Q: What does DFT-PBE give for calcium fluoride (space group P42/mnm) ((001)-plane biaxial strain: +2.4%)?
A: The atomic volume is 16.9 A^3/atom.
In experiments on unstrained CaF2 (Fm-3m), the volume is 13.50 Å³/atom (100 K, diffraction).

Q: What does DFT-PBEsol give for NiCo2Fe (space group P4/mmm)?
A: The atomic volume is 10.6 A^3/atom.

Q: What does MS2 give for ZrHfSe4 (space group I-4m2) (P = 4.5 GPa)?
A: The atomic volume is 23.8 A^3/atom.

Q: What does DFT-PBEsol give for Co2RuV3Si3 (space group Imm2) ((001)-plane biaxial strain: +1.2%)?
A: The atomic volume is 14.0 A^3/atom.

Q: What does DFT-PBE give for RuCoSi2 (space group P4mm) (P = 6 GPa)?
A: The atomic volume is 12.0 A^3/atom.

Task: estimate the DFT (r2SCAN) result for Ga2AuLi (space group Fm-3m).
Answer: atomic volume 15.8 A^3/atom

Q: What does DFT-PBEsol give for AlScGaInO6 (space group R3) (uniaxially strained by -1% along [0001])?
A: The atomic volume is 10.5 A^3/atom.

Task: estimate the GFN1-xTB (tight binding) result for Ga3P2As (space group Imm2).
Answer: atomic volume 22.9 A^3/atom